With HSE06, we obtain for AlTa$_2$O$_6$ (#136) a maximum absolute site-projected moment within Ta spheres of 0.19 μ_B.
Calculations on NiPtNbO6 (P42nm) with HSE06 yield a maximum absolute site-projected moment within Ni spheres of 1.76 μ_B, a maximum absolute site-projected moment within Pt spheres of 0.30 μ_B and a maximum absolute site-projected moment within O spheres of 0.16 μ_B.
With HSE06, we obtain for ZnNiCrO(PO$_4$)$_2$ (#62) a maximum absolute site-projected moment within Ni spheres of 1.73 μ_B, a maximum absolute site-projected moment within Cr spheres of 1.67 μ_B and a maximum absolute site-projected moment within O spheres of 0.23 μ_B.
With HSE06, we obtain for K4NiO4 (P42/nmc) a maximum absolute site-projected moment within Ni spheres of 2.06 μ_B and a maximum absolute site-projected moment within O spheres of 0.40 μ_B.
Calculations on SrMn(CO3)2 (R-3) with HSE06 yield a maximum absolute site-projected moment within Mn spheres of 4.30 μ_B.
Calculations on CoGa2O4 (Imma) with HSE06 yield a maximum absolute site-projected moment within Co spheres of 2.60 μ_B.
With HSE06, we obtain for FeIn2SbO7 (Imma) a maximum absolute site-projected moment within Fe spheres of 4.06 μ_B.
Calculations on NiV2O4(SeO3)2 (P-1) with HSE06 yield a maximum absolute site-projected moment within Ni spheres of 1.72 μ_B.
With HSE06, we obtain for K$_2$Co$_3$(P$_2$O$_7$)$_2$·2H$_2$O (#14) a maximum absolute site-projected moment within Co spheres of 2.66 μ_B.
With HSE06, we obtain for Ra$_2$FeNpO$_6$ (#139) a maximum absolute site-projected moment within Fe spheres of 3.39 μ_B and a maximum absolute site-projected moment within Np spheres of 1.18 μ_B.
Calculations on SrRhTeO$_6$ (#149) with HSE06 yield a maximum absolute site-projected moment within Rh spheres of 0.55 μ_B and a maximum absolute site-projected moment within O spheres of 0.12 μ_B.
Calculations on Mg$_3$Fe$_2$O$_7$ (#36) with HSE06 yield a maximum absolute site-projected moment within Fe spheres of 3.31 μ_B.
As measured, KMnF3 (Pnma) has an ordered moment of 4.8 μB (for Mn, 10 K, neutron powder diffraction). Calculations on potassium manganese fluoride (#74) with HSE06 yield a maximum absolute site-projected moment within Mn spheres of 4.25 μ_B.
Calculations on PdGeIrO$_6$ (#163) with HSE06 yield a maximum absolute site-projected moment within Ir spheres of 0.55 μ_B and a maximum absolute site-projected moment within Pd spheres of 0.18 μ_B.
With HSE06, we obtain for K$_2$TlNiF$_6$ (#148) a maximum absolute site-projected moment within Ni spheres of 1.73 μ_B.
Calculations on Mg$_{14}$CoVO$_{16}$ (#47) with HSE06 yield a maximum absolute site-projected moment within Co spheres of 2.59 μ_B and a maximum absolute site-projected moment within V spheres of 2.18 μ_B.